[PET-MAD-S 1.6 (machine-learned potential)] trigonal ordered Zr0.5Ti0.5N (10-10) (P-3m1), d_slab = 3.6 Å: surface energy = 2.87 J/m²
[r²SCAN+rVV10] orthorhombic Cu1 O3 Si1 (Pmma), substitutional Fe impurity at the Cu site, 1 out of 8 (remark: not the ground state): net spin moment of the cell = 11 μB, largest spin moment on one atom = 3.583 μB
[BEEF-vdW] ordered PtS0.5Se1.5, two-dimensional crystal (remark: doubtful): ionization potential = 6.20 eV
[r2SCAN] cubic Au1 Co4 Ti1 (F-43m), substitutional Nb impurity at the Ti site, 1 out of 4 (remark: doubtful): substitution energy = 0.51 eV
[r2SCAN] tetragonal Nd1 Sb1 Te1 (P4/nmm): density of states within about 0.2 eV of the Fermi level = 0.250 states/eV per atom, spin polarisation near the Fermi level = 62.92 %, largest spin moment on one atom = 2.781 μB [measured: ordered moment 1.7 μB (for Nd, 1.8 K, neutron powder diffraction)]
[r2SCAN] tetragonal Ca1 O4 Pd2 (I4_1/a), neutral vacant Ca site, 28-atom supercell: density of states within about 0.4 eV of the Fermi level = 0.772 states/eV per atom
[HSE06] In4AlP4Sb (Imm2): energy of formation = -0.34 eV per atom
[r2SCAN] monoclinic Cu1 S3 Sr1 Y1 (010) (P2_1/m), d_slab = 7.7 Å: surface energy = 0.87 J/m²
[r2SCAN] Au1 Mg3 Pd2 Sc3, slab cut parallel to the (10-10) plane, thickness ≈ 12 Å, indices referred to the ordered cell, In substituted for the outermost Mg: density of states within about 0.2 eV of the Fermi level = 0.731 states/eV per atom
[PET-MAD-S 1.6 (machine-learned potential)] Ca4Zn3Cu3Al2 (Pm): transverse speed of sound in a polycrystal = 2.767 km/s, elastic Debye temperature = 343.2 K
[HSE06] LaScO2S (Cmcm): energy of formation = -3.20 eV per atom
[r2SCAN] trigonal Bi1 Na3 (P-3c1), substitutional Si impurity at the Bi site, 1 out of 6: lattice constant a = 9.334 Å, lattice constant c = 9.610 Å, mean distance from the doped site to its 11 nearest neighbours = 3.299 Å, change in volume per atom = -1.915 %